Compound, Symmetry, System, Method, Remark, Result, experiment
La2OS2, Cmc21, "(010) surface, 15.3 Å film", DFT-r2SCAN, -, calculated direct band gap 2.530 eV, -
barium tin bismuth oxide (Ba2SnBiO6), Fm-3m, -, r2SCAN-L, -, electronic density of states near the Fermi level (within about 0.4 eV) 0.110 states/eV per atom, -
Sr-Au-Ga compound SrAu5Ga, I-4m2, "(100) surface, 3.6 Å thick film", DFT-r2SCAN, -, work function Φ 4.97 eV, -
W6Si3CN2, P2, -, PET-MAD-S 1.6 (machine-learned potential), -, "speed of sound (shear waves, polycrystal) 3.050 km s⁻¹; Debye temperature (elastic) 432.7 K", -
magnesium mercury zinc telluride (Mg3HgZn2Te6), P3m1, -, r2SCANh, -, calculated largest eigenvalue gap in the neighborhood of the Fermi level 1.637 eV; calculated occupied-unoccupied gap 1.637 eV, -
Ti-In-Sn compound Ti5In2Sn, I4/mmm, "(100) surface, 6.2 Å thick film", HISS, -, electronic density of states near the Fermi level (within about 0.2 eV) 0.547 states/eV per atom, -
In6P2As3Sb, P1, "Se substitutional on P (site 1 of 2), 1 in every 4 substituted", DFT (LDA), doubtful: it includes the strain energy of another functional's geometry, energy of substitution -0.21 eV, -
scandium iron tin oxide (ScFe2SnO6), R3, -, TASK, -, electronic density of states near the Fermi level (within about 0.4 eV) 0.458 states/eV per atom; spin polarization around the Fermi energy -30.80 %; largest single-site spin moment (m_max) 3.984 μ_B, -
ordered Ge0.5Si0.5O2, Cmmm, -, HSEsol, -, calculated VBM–CBM gap 5.32 eV, -
orthorhombic CsPbCl3, Pnma, -, DFT-r2SCAN, -, V/N 33.7 Å3/atom, CsPbCl3 (Pm-3m): volume 35.22 Å³/atom (diffraction)
Mo3Ru5, P-6m2, -, PET-MAD-S 1.6 (machine-learned potential), -, lowest optical-branch frequency at the BZ center (negative for an imaginary mode) 35.74 cm^-1, -
β-Cu4Ti (001), -, 12.8 Å thick film, r2SCAN+rVV10, -, calculated VBM–CBM gap 0.00 eV, -